Computed values

SnPbS2 in #166 / DFT-HSE06 / volume: 26 Å³ per atom
Sn4AuCo in #123 / DFT-HSE06 / volume: 22 Å³ per atom
ordered LiCl0.5I0.5 in #122, (001) in-plane biaxial strain of +3% / vdW-DF3-opt1 / volume: 26 Å³ per atom
Rh3Hf in #166 / SevenNet-0 (machine-learned potential) / volume: 15 Å³ per atom; vs expt.: Rh3Hf (Pm-3m): volume 14.96 Å³/atom (diffraction)